Within GGA-PBEsol, Pb2Si2CGe3 (Pm) (on the lattice of Sn2Si2CGe3) is found to have a mean density of states in a window of roughly ±0.2 eV centred on E_F of 0.113 states/eV per atom.

SnGe₄Te₅ (Cm, monoclinic) was studied in MACE-MPA-0 (machine-learned potential) (remark: without LO-TO splitting), where its maximum zone-center phonon frequency (no LO-TO splitting) equals 166 cm⁻¹.

A two-dimensional (2D) nanosheet of ReWTe₃S was studied in GGA-PBEsol, where its computed band gap equals 0.0 eV.

ZrNb₃O₈ (P2/m, monoclinic) was studied in SevenNet-0 (machine-learned potential), where its heat of formation equals -2.6 eV per atom.

Within rev-vdW-DF2, SnC (P6₃/mmc, hexagonal) is found to have an atomic volume of 21 Å3/atom.

SiSn (I-4m2) (at 6 GPa) was studied in GGA-PBEsol, where its atomic volume equals 20 Å3/atom.

Within GGA-PBE, Pd₄ZnPb (P6̄m2, hexagonal) (at the lattice parameters of Ni₄ZnPb) is found to have a ⟨d_NN⟩ of 2.484 Å and a mean first-shell distance at the Pd site of 2.714 Å.

Cd₃HgTe₄ (P3m1, trigonal) was studied in PET-OMAD-S (machine-learned potential), where its lowest optical-branch frequency at the BZ center (negative for an imaginary mode) equals 18.11 cm⁻¹.

Within PBE+rVV10L, rock-salt HfN is found to have an atomic volume of 12 Å3/atom. In experiments on it, the volume is 11.53 Å³/atom (diffraction).

Within PBE0@PBE, Pb2SnGeF8 (P4mm) is found to have a computed band gap of 5.2 eV.

Within DFT-LDA, Ni₆CSi₂ (P6̄2m, hexagonal) is found to have a mean density of states in a window of roughly ±0.2 eV centred on E_F of 0.285 states/eV per atom.

Ta₂NbC₃ (P6̄m2, hexagonal) was studied in r2SCAN meta-GGA, where its mean density of states in a window of roughly ±0.4 eV centred on E_F equals 0.427 states/eV per atom.